Simulation summary

We ran B3LYP on FrFeF6 (R-3m) and found that its net spin moment is 0.38 μB/atom. We ran DD-RSH-CAM on LaY2F3At6 (Cm) and found that its calculated energy band gap is 3.59 eV. When MgO (F-43m) is calculated with G0W0+BSE, the RI at 589 nm (incl. excitons) is 1.738. Experiment gives MgO (periclase, Fm-3m) a refractive index of 1.74 (visible light). When B1 AlN is calculated with DSH, the calculated energy band gap is 6.62 eV. In experiments on AlN (wurtzite, P63mc), the band gap is 6.28 eV (300 K). We ran r²SCAN+D3(BJ)-ATM on laitakarite (Bi4Se3) (R-3m) (-4.5% uniaxial strain along [1-100], other dimensions held) and found that its E$_{strained}$ − E$_{unstrained}$ is 15.95 meV/atom and its tension-positive uniaxial stress is -3.821 GPa. When orthorhombic MgCr$_2$O$_5$ (Cmcm) is calculated with DFT-PBEsol, the net spin moment is 0.50 μB/atom. We ran DFT-PBEsol on trigonal Ta$_2$CrRh$_9$ (P$\bar{3}$m1) and found that its aggregate shear-wave velocity V$_S$ is 3.545 km s⁻¹ and its Debye temperature Θ$_D$ from the average sound velocity is 487.7 K. We ran r²SCAN+rVV10 on Ti3TeSe5 (P31m) and found that its cell volume per atom is 23.1 Å3/atom. When cubic BeO (Pm$\bar{3}$n) (at 5 GPa) is calculated with DFT-r2SCAN, the calculated E$_g$^dir is 5.868 eV. When BeO (wurtzite, P63mc) at ambient pressure is measured, the band gap is 10.6 eV. When delta-WN (P-6m2) (+2.25% shear strain between [0001] and [1-100]) is calculated with HISS, the DOS within ~0.2 eV of E$_F$ is 0.419 states/eV per atom, the average Fermi velocity is 8.489 10⁵ m/s, the E$_{strained}$ − E$_{unstrained}$ is 2.260 meV/atom and the shearing stress is 3.231 GPa. When Mg3HgO4 (Cmmm) is calculated with SevenNet-0 (machine-learned potential), the incompressibility is 153 GPa. When monoclinic CuPb$_2$As$_3$ (Cc) ((010) plane strained biaxially by +1.5%) is calculated with DFT-r2SCAN, the frequency of the lowest Γ-point optical mode (negative values denote imaginary frequencies) is 37.13 cm^-1.